Calculated properties

In3Sn [I4/mmm, No. 139] by r2SCAN meta-GGA (remark: doubtful: the k-mesh, or the interpolation on it, may be too coarse) -> electronic density of states near the Fermi level (within about 0.4 eV) 0.438 states/eV per atom
fluorite cadmium(II) fluoride by BLYP+D3 -> volume 13.9 Å^3/atom [experiment: volume 13.03 Å³/atom (diffraction)]
CdGeP2 [I-42d], on the lattice of ZnGeP2 by DFT (PBEsol) -> direction-averaged hole mass mh (harmonic mean) 0.206 mₑ
nickeline (NiAs) [P63/mmc], -1.5% uniaxial strain along [0001] by DFT (PBEsol) -> ab-plane ρ × λ 7.926 10⁻¹⁶ Ω m², (ρλ)_c 7.811 10⁻¹⁶ Ω m², strain energy 1.750 meV per atom, stress along the uniaxial loading direction (positive for tension) -2.679 GPa
PbTiO3 (PTO) [P4mm, No. 99], +1% biaxial strain in the (001) plane by GW (G0W0 from PBE) -> calculated smallest valence-to-conduction band gap at the same k-point 3.702 eV
zinc-blende cadmium telluride [F-43m, No. 216], -1.5% biaxial strain in the (001) plane by DFT (PBEsol) -> calculated smallest valence-to-conduction band gap at the same k-point 0.660 eV [experiment: unstrained CdTe (β, F-43m): band gap 1.44 eV (300 K)]
GaAl2BN4 [I-42m, No. 121], +1.6% biaxial strain in the (100) plane, other dimensions held by DFT (PBEsol) -> CBM effective mass 0.40 mₑ
ordered ZnS0.5Te0.5 [R3m, No. 160], -0.5% uniaxial strain along [0001] by PBEsol on HSE06 bands + SOC -> spherically averaged electron mobility μn (300 K) 481.9 cm² V⁻¹ s⁻¹, μe along the stress axis at 300 K 502.9 cm² V⁻¹ s⁻¹, μn (⊥ stress, avg., 300 K) 471.4 cm² V⁻¹ s⁻¹, 300 K hole mobility μp, avg. over crystal directions 189.0 cm² V⁻¹ s⁻¹, hole mobility along the stress direction at 300 K 40.85 cm² V⁻¹ s⁻¹, mean transverse hole mobility μh (⊥ loading axis, T = 300 K) 263.1 cm² V⁻¹ s⁻¹
tetragonal potassium hydrogen difluoride, at 16 GPa by PET-OMAD-S (machine-learned potential) -> volume 10.2 Å^3/atom [experiment: KHF2 (I4/mcm) at ambient pressure: volume 13.68 Å³/atom (diffraction)]
LaPb3 [Pm-3m], at 8 GPa by DFT (PBE) -> calculated band gap 0.00 eV [experiment: LaPb3 (Pm-3m) at ambient pressure: band gap 0 eV (a metal, no gap)]
Mo3Ni [Pm-3m, No. 221] by DFT (PBEsol) -> ρ(300 K) 11.4 micro-ohm cm
fcc iridium by PW91 -> electronic density of states near the Fermi level (within about 0.4 eV) 0.940 states/eV per atom
HfTi2B6 [R-3m] by DFT (PBEsol) -> formation energy -1.09 eV per atom
Ti3Ta3Al2 [R32], on the lattice of Ti3W3Al2 by DFT (PBE) -> calculated band gap 0.00 eV
InGa2N3 [P3m1, No. 156] by DFT (PBEsol) -> elastic tensor component C33 345.7 GPa, elastic tensor component C44 65.92 GPa, isotropic Poisson ratio (VRH) 0.290, empirically estimated Vickers hardness 12.03 GPa, longitudinal wave velocity of the polycrystalline aggregate 6.464 km s⁻¹, polycrystalline shear wave velocity 3.514 km s⁻¹
YB6 (yttrium hexaboride) [Pm-3m, No. 221] by TPSS -> electronic density of states near the Fermi level (within about 0.2 eV) 0.120 states/eV per atom